ZrMo2O8 (zirconium molybdenum oxide) in #31, +1% uniaxial deformation along [001] | HSE06 | calculated E_g^dir 4.798 eV
La2ZnPdO6 (lanthanum zinc palladium oxide) in #148 | HSE06 | calculated E_g^dir 3.173 eV
RbK2TlBr4 (rubidium potassium thallium bromide) in #10, fixed RbK2TlCl4 cell | HSE06 | calculated E_g^dir 4.644 eV
ZrSSe in #11, (100) plane strained biaxially by +0.75% | DD-r²SCANH | calculated E_g^dir 1.808 eV
intermetallic SrBaAgBi in #216, fixed SrCaAgBi cell | HSE12s (remark: doubtful: the gap is so narrow that the bands may be crossed or inverted) | calculated E_g^dir 0.614 eV
BaCaBiTaO6 in #8, fixed BaSrBiTaO6 cell | r²SCAN+rVV10 | calculated E_g^dir 3.287 eV
NaAg2InCl6 (sodium silver indium chloride) in #146 | GW (G0W0@r²SCAN) | calculated E_g^dir 4.061 eV
Si2N2O in Cmc21, -1% uniaxial strain along [001] | AK13 | calculated E_g^dir 7.052 eV
AuAsO2 in P21/m, -0.8% biaxial strain in the (001) plane | DD-RSH-CAM | calculated E_g^dir 3.166 eV
CdZn3O4 in P-4m2 | HSE06 | calculated E_g^dir 1.627 eV; vs experiment: CdZn3O4 (alloy, P63mc): band gap = 2.46 eV (film, near-band-edge luminescence)
YNaSSe in #35, fixed YAgSSe cell | GW (G0W0@PBEsol) | calculated E_g^dir 3.193 eV
In3AlSb3As in #8 | HSE06 | calculated E_g^dir 0.511 eV
TiSi4C5 in #82 | WC | calculated E_g^dir 1.865 eV
HgAl2Se2 (mercury aluminum selenide) in #166, fixed HgGa2Se2 cell | MN15 | calculated E_g^dir 3.607 eV
Cd6S5Se in P-3m1 | r2SCAN | calculated E_g^dir 0.578 eV
scheelite-type BaWO4 in I41/a, +3.6% shear strain between [110] and [001] | HSE06 | calculated E_g^dir 6.460 eV | E_strain 1.870 meV atom⁻¹ | shearing stress (τ) 0.965 GPa
InGaPSb in #17, fixed InGaPAs cell | PBEsol (remark: doubtful: the gap is so narrow that the bands may be crossed or inverted) | calculated E_g^dir 0.048 eV
Pb2SrS3 (lead strontium sulfide) in #164 | WC | calculated E_g^dir 1.084 eV
InGaAlAs3 in Cm | PBEsol | calculated E_g^dir 0.514 eV
NaSr2LaSe4 in P2/m, on the lattice of NaSr2LaS4 | RS-DDH+SOC | calculated E_g^dir 2.257 eV
BeZn2CdSe4 (beryllium zinc cadmium selenide) in #111, fixed BeZn2CdS4 cell | HSEsol | calculated E_g^dir 2.937 eV
PdAg2F6 (palladium silver fluoride) in #162 | PBEsol | calculated E_g^dir 1.065 eV
GeSi3 in #59, (001) plane strained biaxially by -1.5% | r2SCAN | calculated E_g^dir 0.959 eV
Al4N3P in #215, at a pressure of 12 GPa | revPBE0 (remark: doubtful) | calculated E_g^dir 1.324 eV
Ca2In2S5 (calcium indium sulfide) in #164, (0001) plane strained biaxially by -1.6% | LDA | calculated E_g^dir 0.584 eV
3C-SiC in #216, applied [110]–[001] shear of +2.25% | HSE06 | calculated E_g^dir 5.687 eV; vs experiment: unstrained SiC (3C, F-43m): smallest direct gap = 6.0 eV (298 K)
SiO2 in #72, [100] axis strained by -3.6%, remaining dimensions unchanged | DD-RSH-CAM | calculated E_g^dir 11.00 eV; vs experiment: unstrained SiO2 (P42/mnm): optical gap = 8.75 eV (single crystal, 290 K, optical absorption threshold)
ZrSnO4 (zirconium tin oxide) in #119, (001) plane strained biaxially by +2.4% | GLLB-SC | calculated E_g^dir 5.972 eV
B5N4Sb in #82 | HSE06 | calculated E_g^dir 3.972 eV | directionally averaged hole effective mass (harmonic mean) 0.828 m0
Ge3Si6C in #8, [001] axis strained by +3%, remaining dimensions unchanged | BLYP | calculated E_g^dir 0.509 eV
GaAl2N3 (gallium aluminum nitride) in #36, fixed InAl2N3 cell | HSE06 | calculated E_g^dir 3.903 eV; vs experiment: GaAl2N3 (alloy, P63mc): band gap = 4.87 eV (film, optical transmittance and reflectance)
B8 BaO | DD-RSH-CAM | calculated E_g^dir 4.852 eV; vs experiment: BaO (NaCl type, Fm-3m): smallest direct gap = 3.98 eV (single crystal, 2 K, direct gap at X point)